Computed values

With PET-MAD-S 1.6 (machine-learned potential), we obtain for zinc telluride (ZnTe) in P6$_3$/mmc an atomic volume of 29.5 A^3/atom. Measurements on ZnTe (F-43m) find a volume of 28.08 Å³/atom (diffraction).

Calculations on thallium tetrachlorozincate (Tl$_2$ZnCl$_4$) in P2$_1$ (at the lattice parameters of Tl$_2$ZnBr$_4$) with HSE06@PBE yield a computed smallest direct gap of 4.915 eV.

Calculations on Zr2HfCN2 in P3m1 with MACE-MPA-0 (machine-learned potential) yield a bulk modulus K of 259 GPa.

With PBE+D3, we obtain for ordered AlTe$_{0.5}$Se$_{0.5}$ in R3m a bulk modulus K of 29 GPa.

Calculations on ordered W$_{0.5}$Mo$_{0.5}$SSe in P-6m2 with GFN1-xTB (tight binding) (remark: doubtful: it relaxed to a cell whose proportions differ from the given one's by over 8%) yield a frequency of the lowest Γ-point optical mode (negative values denote imaginary frequencies) of 24.31 cm⁻¹.

Calculations on ordered PbS$_{0.5}$Se$_{0.5}$ in R-3m with PBE yield a heat of formation of -0.55 eV/atom.

With PBEsol, we obtain for carborundum (SiC) in R-3m a computed VBM–CBM gap of 0.34 eV. In experiments on SiC (6H), the band gap is 3.02 eV (at low temperature).

With PBEsol, we obtain for ordered In$_{0.5}$Ga$_{0.5}$P$_{0.5}$As$_{0.5}$ in P3m1 a heat of formation of -0.25 eV/atom.